{"formula": "ilmenite-type SnMnO3", "case": "+1.5% equibiaxial strain in (0001)", "xc": "GGA-PBE", "(0001) out-of-plane strain [%]": -1.494}
{"formula": "InTe", "sg": "P6_3/mmc, hexagonal", "case": "in the InSe lattice", "xc": "r²SCAN+D3(BJ)", "⟨dNN⟩ [Å]": 2.716, "Te-site bond length averaged over the 3 nearest neighbours [Å]": 2.755}
{"formula": "Pb2AlPt3I2", "sg": "Imm2, orthorhombic", "xc": "PET-OMat-S (machine-learned potential)", "remark": "doubtful: it includes the strain energy of another functional's geometry", "formation enthalpy [eV atom⁻¹]": -0.20}
{"formula": "Ge4SSe2Te", "sg": "Cm", "xc": "GGA-PBEsol", "formation enthalpy [eV atom⁻¹]": -0.20}
{"formula": "La8N4S3Se3", "sg": "Pm", "xc": "revPBE", "electron effective mass m* [mₑ]": 0.89}
{"formula": "ReZnS4", "sg": "P2/m, monoclinic", "case": "under 6 GPa pressure", "xc": "GGA-PBEsol", "cell length a [Å]": 4.632, "unit-cell edge length b [Å]": 3.603, "lattice parameter c [Å]": 5.682, "mass density [g/cc]": 6.652, "⟨dNN⟩ [Å]": 2.248, "shortest Re–neighbor distance in the first coordination shell [Å]": 2.305}
{"formula": "corundum-type In2O3", "xc": "LDA", "volume [Å³ per atom]": 12.6, "lab value": "volume = 12.61 Å³/atom (diffraction)"}
{"formula": "RuNb", "sg": "R-3m, rhombohedral", "xc": "r²SCAN", "remark": "doubtful: it includes the strain energy of another functional's geometry", "ΔE relative to the CsCl-type structure [meV atom⁻¹]": 252.0}
{"formula": "LiOH", "sg": "P4/nmm, tetragonal", "case": "uniaxially strained by +1.5% along [100], zero transverse strain", "xc": "PBE+D3(BJ)", "ΔE vs. the undeformed cell [meV atom⁻¹]": 0.182, "uniaxial stress (+ tensile, − compressive) [GPa]": 1.155}
{"formula": "Ta2O5", "sg": "Pmmn, orthorhombic", "case": "-1.5% equibiaxial strain in (010)", "xc": "MACE-MPA-0+D3(BJ) (machine-learned potential)", "volume [Å³ per atom]": 13.8, "lab value": "unstrained Ta2O5 (Pmmm): volume = 12.73 Å³/atom (diffraction)"}
{"formula": "PdNi3", "sg": "R-3m, rhombohedral", "xc": "r²SCAN+rVV10", "calculated energy band gap [eV]": 0.00}
{"formula": "GeSi6C7", "sg": "R3m", "case": "-0.5% uniaxial strain along [11-20]", "xc": "GGA-PBE", "remark": "doubtful", "electron effective mass m* [mₑ]": 0.42}
{"formula": "CuHgAs", "sg": "P4/nmm, tetragonal", "case": "under 1.5 GPa pressure", "xc": "GGA-PBE", "volumetric strain [%]": -2.256}
{"formula": "Hf3ZrO8", "sg": "Pmm2", "xc": "LDA", "electron effective mass m* [mₑ]": 0.84}
{"formula": "PbMgC2N4", "sg": "C2/m, monoclinic", "xc": "PET-OMAD-S (machine-learned potential)", "isotropic shear modulus μ (Hill approximation) [GPa]": 22.07, "modulus of elasticity (Hill average) [GPa]": 60.01}
{"formula": "Ru2TiTa", "sg": "P4/mmm, tetragonal", "xc": "r²SCAN", "cell length a [Å]": 4.406, "lattice parameter c [Å]": 3.118, "mass density [g/cc]": 11.82, "⟨dNN⟩ [Å]": 2.699, "shortest Ru–neighbor distance in the first coordination shell [Å]": 2.699, "maximum distance from Ru to its first-shell neighbors [Å]": 2.699}